hexagonal Y166 (YMn6Sn6) (space group P6/mmm, hexagonal)
functional: PBEsol
calculated band gap: 0.00 eV

orthorhombic CdPbTe2 (space group Pmn21, orthorhombic)
functional: LDA
calculated band gap: 0.48 eV

W3MoS6Se2 (space group Cm)
functional: PBE+D3(BJ)
calculated band gap: 0.81 eV

orthorhombic CoSiV (space group Pnma, orthorhombic), (010)-oriented surface, slab thickness = 5.3 Å
functional: PBEsol
calculated band gap: 0.00 eV

orthorhombic PtRu (space group Pmn21, orthorhombic)
functional: PBEsol
calculated band gap: 0.00 eV

monoclinic ordered In0.6Ga0.2Al0.2P0.2As0.8 (space group Cm, monoclinic)
functional: PBEsol
calculated band gap: 0.22 eV

monoclinic ordered Sn0.5Ge0.5Se2 (space group P2/m, monoclinic), two-dimensional structure, layer count 1
functional: r2SCAN+D3(BJ)
calculated band gap: 0.50 eV

trigonal CoCuGa3 (space group P3m1, trigonal), (11-20)-oriented surface, slab thickness = 8.2 Å
functional: PBEsol
calculated band gap: 0.00 eV

hexagonal indium monotelluride (InTe) (space group P-6m2, hexagonal), two-dimensional structure, N = 3 layers
functional: PBE+D3(BJ)
calculated band gap: 0.70 eV
experiment: InTe (P63/mmc): band gap 1.8 eV (film, 2 layers, scanning tunnelling spectroscopy)

rhombohedral Bi3Pt2Sb (space group R-3, rhombohedral)
functional: LDA
calculated band gap: 0.00 eV

trigonal CaCd2P2 (space group P-3m1, trigonal), (11-20)-oriented surface, slab thickness = 6.5 Å
functional: PBE0@PBE
calculated band gap: 1.75 eV
experiment: bulk CaCd2P2 (P-3m1): band gap 1.58 eV (powder, photoluminescence)

wurtzite cadmium selenide, (10-10)-oriented surface, slab thickness = 3.7 Å
functional: HSE06@PBE
calculated band gap: 2.54 eV
experiment: bulk CdSe (hexagonal, P63mc): band gap 1.74 eV